Formula & Space group & System & experiment & Functional & Result \\
\hline
fluorite-type CoSi2 & Fm-3m & -3% biaxial strain in the (001) plane & - & LDA & lowest optical phonon at the zone centre (negative if imaginary) 320.9 cm⁻¹ \\
TiMoN2 & P-6m2 & - & - & GGA-PBEsol & lowest optical phonon at the zone centre (negative if imaginary) 245.9 cm⁻¹ \\
orthorhombic Cr2SbBr2I & Pmm2, orthorhombic & - & - & LDA & lowest optical phonon at the zone centre (negative if imaginary) 59.28 cm⁻¹ \\
tetragonal SrAl2SnO6 & I-42m, tetragonal & - & - & rigid-ion Morse (force field) & lowest optical phonon at the zone centre (negative if imaginary) -167.4 cm⁻¹ \\
rutile SnO2 & - & - & - & optB88-vdW & lowest optical phonon at the zone centre (negative if imaginary) 133.5 cm⁻¹ \\
orthorhombic Ba2ZrTiO6 & Amm2, orthorhombic & +2% biaxial strain in the (100) plane, other dimensions held & - & PET-MAD-S 1.6+D3(BJ) (machine-learned potential) & lowest optical phonon at the zone centre (negative if imaginary) 84.46 cm⁻¹ \\
trigonal InB3Al2N6 & P3m1, trigonal & - & - & PET-OMAD-S (machine-learned potential) & lowest optical phonon at the zone centre (negative if imaginary) 83.15 cm⁻¹ \\
monoclinic WMoO6 & Pm, monoclinic & +1.2% uniaxial strain along [010] & - & rVV10 & lowest optical phonon at the zone centre (negative if imaginary) 81.13 cm⁻¹ \\
tetragonal BaIn2 & P4/nmm, tetragonal & - & - & r²SCAN & lowest optical phonon at the zone centre (negative if imaginary) 51.84 cm⁻¹ \\
rhombohedral In4NPSb2 & R3m, rhombohedral & - & - & PET-OMat-S (machine-learned potential) & lowest optical phonon at the zone centre (negative if imaginary) 12.07 cm⁻¹ \\
monoclinic HfSe2 & P2_1/c, monoclinic & +2% biaxial strain in the (100) plane & - & GGA-PBE & lowest optical phonon at the zone centre (negative if imaginary) 45.44 cm⁻¹ \\
monoclinic Ga2B3N3P2 & Cm, monoclinic & - & - & PET-OMat-S (machine-learned potential) & lowest optical phonon at the zone centre (negative if imaginary) -210.8 cm⁻¹ \\
cubic SrTiO3 & - & -2.4% uniaxial strain along [110] & unstrained SrTiO3 (cubic perovskite, Pm-3m): electronic permittivity = 5.1 (single crystal, ellipsometry); unstrained SrTiO3 (cubic, Pm-3m): refractive index = 2.38 (at 656.3 nm) & GGA-PBEsol & lowest optical phonon at the zone centre (negative if imaginary) -110.5 cm⁻¹; mean electronic relative permittivity 6.348; long-wavelength refractive index (mean over directions) 2.519 \\
MoSSe & - & sheet & - & GFN1-xTB (tight binding) & lowest optical phonon at the zone centre (negative if imaginary) 175.0 cm⁻¹ \\
orthorhombic Ni2AgCuIn2 & Amm2, orthorhombic & - & - & MACE-MPA-0 (machine-learned potential) & lowest optical phonon at the zone centre (negative if imaginary) 36.94 cm⁻¹ \\
monoclinic InB5N5P & Cm, monoclinic & - & - & PET-MAD-S 1.6+D3(BJ) (machine-learned potential) & lowest optical phonon at the zone centre (negative if imaginary) 34.95 cm⁻¹ \\
AlIn3P4 & P-43m & - & - & PET-OMat-S (machine-learned potential) & lowest optical phonon at the zone centre (negative if imaginary) 64.18 cm⁻¹ \\
hexagonal close-packed Ir & - & +2% biaxial strain in the (0001) plane & - & MEAM (force field) & lowest optical phonon at the zone centre (negative if imaginary) 146.2 cm⁻¹ \\
cubic CdSnAl4O8 & F-43m, cubic & - & - & SevenNet-l3i5 (machine-learned potential) & lowest optical phonon at the zone centre (negative if imaginary) 130.4 cm⁻¹ \\
orthorhombic KLaTi2O6 & Amm2, orthorhombic & - & - & MACE-MPA-0 (machine-learned potential) & lowest optical phonon at the zone centre (negative if imaginary) 57.41 cm⁻¹ \\
tetragonal SrCdPb2S6 & I-42m, tetragonal & - & - & SevenNet-l3i5 (machine-learned potential) & lowest optical phonon at the zone centre (negative if imaginary) -148.7 cm⁻¹ \\
SnGeSe2 & - & sheet, +1% biaxial strain in its plane & - & PET-OMAD-S (machine-learned potential) & lowest optical phonon at the zone centre (negative if imaginary) 59.50 cm⁻¹ \\
hexagonal TaNbC2 & P-6m2, hexagonal & - & - & PET-OMat-S (machine-learned potential) & lowest optical phonon at the zone centre (negative if imaginary) 183.5 cm⁻¹ \\
orthorhombic AgCu2Al & Imm2, orthorhombic & - & - & PET-MAD-S 1.6 (machine-learned potential) & lowest optical phonon at the zone centre (negative if imaginary) 72.53 cm⁻¹ \\